We ran r²SCAN on Ag2BaSiSe4 in I222, orthorhombic and found that its volume per atom is 27 Å³ per atom.
When Hf4In5Al in P4/m is calculated with r²SCAN, the volume per atom is 21 Å³ per atom.
When LiCoAs in Pnma, orthorhombic is calculated with r²SCAN, the volume per atom is 14 Å³ per atom.
We ran PBEsol on Ti2SnC in R3m, rhombohedral and found that its volume per atom is 15 Å³ per atom.
When BeSnF4 in P2_1/m, monoclinic is calculated with r²SCAN, the volume per atom is 14 Å³ per atom.
When Cd(SCN)2 in C2/m, monoclinic is calculated with r²SCAN, the volume per atom is 18 Å³ per atom.
We ran r²SCAN on BaAg2SnS4 in I222, orthorhombic and found that its volume per atom is 25 Å³ per atom. Experiment gives it a volume of 24.78 Å³/atom (diffraction).
When IrBeB in Pmn2_1, orthorhombic is calculated with r²SCAN, the volume per atom is 10 Å³ per atom.